DFT results

crystal & space group & system & theory & mean atomic volume [Å³/atom] & lab value \\
\hline
Pb7SnSe8 & Fm-3m & - & r²SCAN & 29.2 & - \\
rhombohedral Y2TeH4 & R-3m & - & PBEsol & 13.3 & - \\
orthorhombic LaIn & Imma & - & PET-MAD-S 1.6 (machine-learned potential) & 29.8 & - \\
monoclinic Cd2Pb2P3Sb & C2 & - & PBEsol & 28.6 & - \\
tetragonal AgCu2Al & I4/mmm & - & EAM (force field) & 14.8 & - \\
Pd2CuIn & P4/mmm & - & PET-OMat-S (machine-learned potential) & 15.7 & - \\
BeTe & R-3m & - & rev-vdW-DF2 & 23.5 & - \\
CaTlSbBr3Cl3 & P1 & - & r²SCAN+SOC & 34.6 & - \\
trigonal Sn2PtS3Se3 & P3m1 & at 2 GPa & sX-LDA & 20.8 & - \\
rhombohedral ordered Ga0.5Al0.5Sb & R3m & - & PBEsol & 29.0 & - \\
MgAl2Se4 & I-42m & - & r²SCAN & 25.3 & - \\
NiB & P63/mmc & - & mBEEF & 8.3 & NiB (Cmcm): volume = 8.02 Å³/atom (diffraction) \\
orthorhombic LaInGaSn & Pmmm & - & r²SCAN+SOC & 25.6 & - \\
hexagonal CaZnOS (calcium zinc oxysulfide) & P63mc & - & SevenNet-0+D3(BJ) (machine-learned potential) & 17.1 & - \\
tetragonal MnAlSi & I4/mmm & - & PBEsol & 13.3 & - \\
orthorhombic Y2Ir2In & Immm & - & PBEsol & 20.9 & - \\
orthorhombic Hf3Ti3MoW2Cu3 & Imm2 & - & PBEsol & 15.9 & - \\
rhombohedral Sc2InAlN4 & R-3m & -1% uniaxial strain along [0001] & r²SCAN & 10.9 & - \\
Al5P3As2 & Cm & - & HSE06 & 21.4 & - \\
trigonal SnGeSi4 & P3m1 & - & PBEsol & 22.6 & - \\
tetragonal Ge3Si2C & I-4m2 & at 2.5 GPa & r²SCAN & 17.6 & - \\
orthorhombic TiVSn2O8 & Immm & - & r²SCAN+D3(BJ)-ATM & 11.0 & - \\
tetragonal Cs2ZnTiTe4 & I-42m & - & PET-OMat-S (machine-learned potential) & 38.9 & - \\
tetragonal IrCuAl6 & P4/mmm & - & OFR2 & 14.3 & - \\
tetragonal Cd4HgSeTe4 & I-4m2 & - & SOGGA & 32.6 & - \\
monoclinic CaTi2O5 & C2 & - & r²SCAN & 11.9 & - \\
cubic HfZn3 & Pm-3m & - & LDA & 15.2 & - \\
trigonal MoSeTe & P-3m1 & - & rVV10 & 23.8 & - \\
tetragonal Ru4CuAl5 & P4/mmm & - & PET-OMat-S (machine-learned potential) & 13.5 & - \\
double perovskite strontium aluminum niobate & - & -0.5% biaxial strain in the (110) plane & r²SCAN & 11.7 & - \\
tetragonal Mo2IrRh & P4/mmm & +2.4% biaxial strain in the (001) plane & optB88-vdW & 15.4 & - \\
tetragonal BeAg2GeSe4 & I-42m & - & PBEsol & 22.5 & - \\